DFT results

hybrid DFT (HSE06) run on monoclinic Dy2O3 (C2/m) (remark: 4f levels left out) finished: calculated smallest direct gap = 5.83 eV [experimental value: Dy2O3 (Ia-3): band gap 4.9 eV (optical edge)]
optB86b-vdW run on HgIBr (Cmc2_1) finished: net magnetization = 0.00 μB/atom
DFT (r2SCAN) run on Li7TaO6 (R3) finished: calculated density = 4.22 g cm⁻³, E_hull (compound itself excluded from the hull) = 35 meV atom⁻¹, cohesive energy E_c = 4.95 eV per atom
DFT (r2SCAN) run on Gd2PtAs2 (P6_3/mmc) finished: calculated density = 9.61 g cm⁻³, E_hull (compound itself excluded from the hull) = 26 meV atom⁻¹, cohesive energy E_c = 5.38 eV per atom, total density of states (TDOS) at E_F = 0.16 per eV per atom
DFT (PBE) run on tetragonal ZrOS (P4/nmm) finished: calculated density = 5.55 g cm⁻³, cohesive energy E_c = 6.60 eV per atom [experimental value: ZrOS (phase not stated): density 4.87 g/cm³]
DFT (r2SCAN) run on Ca2Zr3O8 (C2/m) finished: cell volume per atom = 14.3 A^3/atom
DFT (r2SCAN) run on TlAgF2 (P4/mmm) finished: cell volume per atom = 18.1 A^3/atom
r2SCAN+U fit to orders run on Na2NiPdF6 (Pc), transition: Néel finished: Curie-Weiss temperature from energy mapping = -334 K
DFT (r2SCAN) run on ScReZn (R3m) finished: calculated energy gap = 0.00 eV
hybrid DFT (HSE06) run on RbLiHfF6 (Cmcm) finished: calculated smallest direct gap = 9.43 eV
DFT (PBE) run on NdNi2Si2 (I4/mmm) (remark: 4f moments left out) finished: net magnetization = 0.00 μB/atom
DFT (r2SCAN) run on double perovskite La2ZnRhO6 finished: calculated density = 7.23 g cm⁻³, E_hull (compound itself excluded from the hull) = -10 meV atom⁻¹, cohesive energy E_c = 5.69 eV per atom
optB86b-vdW run on 4H-CdI2 (P63mc) finished: net magnetization = 0.00 μB/atom
G0W0 with the Bethe-Salpeter equation (from r2SCAN) run on Cs2(N3)Br (P4/mmm) finished: calculated optical energy gap from BSE on top of G0W0 = 4.74 eV, energy of the lowest-lying direct excitonic state at the G₀W₀+BSE level = 4.76 eV, calculated exciton binding energy included in the optical gap = 2.06 eV
DFT (PBE) run on Sc2NiB6 (P2/m) finished: cell volume per atom = 9.2 A^3/atom
DFT (r2SCAN) run on MoP2 (C2/m) finished: Mo d-band centre (occupied states only) = -3.52 eV
DFT (PBE) run on Ti2AlB6 (P6/mmm) finished: shear modulus G = 211 GPa, Young's modulus (Y) = 486 GPa
DFT (r2SCAN) run on LiCaRhCl6 (P-31c), element: Li finished: energy above the convex hull with all lithium removed = 111 meV atom⁻¹
DFT (r2SCAN) run on Mn2Ni2GeAs (P-4m2) finished: net magnetization = 1.21 μB/atom
hybrid DFT (HSE06) run on ThHgPo3 (Cmcm) finished: calculated energy gap = 0.00 eV
hybrid DFT (HSE06) run on BaCdGa4O8 (Imm2) finished: net magnetization = 0.00 μB/atom
r2SCAN+U run on VTcF6 (R-3) finished: cell volume per atom = 13.4 A^3/atom
DFT (r2SCAN) run on YPd2Sn (Fm-3m), (110) surface finished: specific surface energy = 1.05 J m⁻²
hybrid DFT (HSE06) run on CdSiAsP (I2_12_12_1) finished: calculated smallest direct gap = 1.85 eV